Simulation summary

Within GGA-PBEsol, a 2D sheet of GeBiSbTe₄ is found to have a theoretical lowest direct band-gap energy E_dir of 0.608 eV.
PdNi₅Sn₂ (space group Pmm2, orthorhombic) (using the PdAg₅Sn₂ cell parameters) was studied in RPBE, where its mean density of states in a window of roughly ±0.2 eV centred on EF equals 1.265 states/eV per atom, its spin polarisation near the Fermi level equals -35.63 % and its maximum site-projected spin moment equals 0.514 μ_B.
B2NP (space group P-6m2) was studied in PBE+D3, where its electron band mass equals 0.10 m_e.
Ta₅As₆ (space group P6₃/mcm, hexagonal) was studied in DFT-LDA (remark: doubtful: it includes the strain energy of another functional's geometry), where its E_f equals -0.23 eV/atom.
Zn2SeTe (space group P3m1) (+1.5% shear strain between [11-20] and [1-100]) was studied in GGA-PBE, where its E_strain equals 0.426 meV/atom and its shearing stress equals 0.347 GPa.
Within PET-OMat-S (machine-learned potential), ordered W₀.₈Mo₀.₂ (space group C2/m, monoclinic) ((100) biaxial strain, ε = +0.8%) is found to have a volume per atom of 16.3 A^3/atom.
Within r²SCAN, β-Si₃N₄ (space group P6₃/m, hexagonal) is found to have a lowest optical phonon frequency at Γ (imaginary shown as negative) of 184.9 1/cm.
HfGeN₂ (space group P4/mmm, tetragonal) was studied in r²SCAN, where its mean density of states in a window of roughly ±0.2 eV centred on EF equals 0.324 states/eV per atom and its mean Fermi velocity ⟨vF⟩ equals 7.302 10⁵ m/s.
Within r²SCAN, Rb₂CrO₃ (space group Cmce, orthorhombic) is found to have a maximum site-projected spin moment of 1.750 μ_B.
Li2TaNbO6 (space group R3) (+2.4% uniaxial strain along [11-20]) was studied in PET-OMat-S+D3(BJ) (machine-learned potential), where its E_strain equals 3.380 meV/atom and its stress along the uniaxial loading direction (positive for tension) equals 4.267 GPa.
MoRuSe₂Te₂ (space group P2/m, monoclinic) (at 1 GPa) was studied in GGA-PBE, where its d_max from Te to its first coordination shell equals 2.884 Å and its ΔV/V equals -0.989 %.
Sr2ZrSnO6 (space group P4/mmm) was studied in GGA-PBEsol (remark: doubtful), where its reciprocal of the direction-averaged inverse hole effective mass equals 1.325 m_e.
Within PBE+D3(BJ), KAgSiF₆ (space group F-43m, cubic) (remark: doubtful) is found to have a reciprocal of the direction-averaged inverse hole effective mass of 5.259 m_e.
Within GGA-PBEsol, TiAl₃O₆ (space group R3, rhombohedral) is found to have a magnetization M of 0.10 Bohr magnetons per atom.
YIn₃O₆ (space group R3, rhombohedral) was studied in GGA-PBEsol, where its electron band mass equals 0.25 m_e.
Within GGA-PBE, Si₃C (space group R3m, rhombohedral) is found to have a volume per atom of 14.8 A^3/atom.
Within CHGNet 0.3.0 (machine-learned potential), ordered Si₀.₅Sn₀.₅ (space group P3m1, trigonal) is found to have a volume per atom of 27.7 A^3/atom.
Within PBE+D3(BJ), W3MoSe8 (space group Pmm2) (+0.75% biaxial strain in the (010) plane) is found to have a reciprocal of the direction-averaged inverse hole effective mass of 0.820 m_e, an E_strain of 1.419 meV/atom and an average of the two in-plane principal stresses (tension taken as positive) of 1.684 GPa.
HfW₃S₄O₄ (space group Cmmm, orthorhombic) was studied in GGA-PBE, where its ρ equals 8.379 g/cm3, its avg. NN distance rNN equals 2.169 Å, its lattice constant a equals 6.986 Å, its length of lattice vector b equals 8.567 Å, its c lattice constant equals 6.108 Å and its average first-shell bond length around the W site equals 2.059 Å.
Within RPBE, TaMn₂ Laves phase is found to have a mean density of states in a window of roughly ±0.4 eV centred on EF of 1.496 states/eV per atom.
Cd2ZnS2Se (space group P3m1) (+0.75% biaxial strain in the (0001) plane) was studied in GGA-PBEsol, where its lattice constant a equals 4.083 Å, its c lattice constant equals 20.09 Å, its ρ equals 4.960 g/cm3, its avg. NN distance rNN equals 2.477 Å, its shortest center-to-vertex distance in the S coordination polyhedron equals 2.437 Å and its d_max from S to its first coordination shell equals 2.529 Å.
La₃Pb (space group Pm-3m, cubic) was studied in DFT-LDA, where its mean density of states in a window of roughly ±0.2 eV centred on EF equals 1.330 states/eV per atom, its Hill-averaged shear modulus GH equals 24.01 GPa, its VRH-averaged elastic modulus E equals 61.82 GPa, its elastic tensor component C11 equals 70.19 GPa, its elastic tensor component C12 equals 37.60 GPa and its elastic tensor component C44 equals 31.14 GPa.
Within GGA-PBEsol, Ta4Co7Ni (space group C2/m) is found to have a ρ of 13.54 g/cm3, an avg. NN distance rNN of 2.474 Å, a lattice constant a of 8.112 Å, a length of lattice vector b of 4.705 Å, a c lattice constant of 8.152 Å and a ∠(a, c) of the conventional cell of 109.6 deg.
Within GGA-PBEsol, RuCoAl₂ (space group P4/mmm, tetragonal) is found to have an E_f of -0.60 eV/atom.
anatase (TiO₂) ((001) biaxial strain, ε = +1%) was studied in Buckingham (force field) (remark: without LO-TO splitting), where its highest-frequency Γ mode without LO–TO splitting equals 786 1/cm. Experiment gives unstrained TiO2 (anatase, I41/amd) a highest zone-centre phonon of 639 cm⁻¹ (powder, Raman).
HfMoCo₂Si₂ (space group Pmc2₁, orthorhombic) ((001) in-plane biaxial strain of +1.5%, no out-of-plane cell relaxation) was studied in GGA-PBE, where its mean density of states in a window of roughly ±0.4 eV centred on EF equals 0.616 states/eV per atom, its E_strain equals 8.734 meV/atom and its average of the two in-plane principal stresses (tension taken as positive) equals 6.830 GPa.
Ba₂SiN₂Cl₂ (space group C2/m, monoclinic) (using the Sr₂SiN₂Cl₂ cell parameters) was studied in GGA-PBE, where its avg. NN distance rNN equals 2.300 Å and its average distance from the Ba site to its 3 nearest neighbors equals 2.634 Å.
Pt₁₀In₂CSe (space group Pmmm, orthorhombic) was studied in LDA (VWN), where its mean density of states in a window of roughly ±0.4 eV centred on EF equals 0.408 states/eV per atom.
A 2D sheet of GeSb₂SeTe₃ (biaxial strain ε∥ = -0.5%) was studied in HSE06@PBE (remark: doubtful), where its ionization energy equals 4.81 eV.
LiCdO2 (space group R-3m) was studied in SevenNet-l3i5 (machine-learned potential), where its E_f equals -1.04 eV/atom.
MgGeN₂ (space group R3m, rhombohedral) was studied in r²SCAN (remark: doubtful: it includes the strain energy of another functional's geometry), where its E_f equals -0.49 eV/atom.
wurtzite CdSe (space group P6₃mc, hexagonal) was studied in DFT-LDA, where its theoretical lowest direct band-gap energy E_dir equals 0.474 eV. As measured, it has a band gap of 1.73 eV (bulk).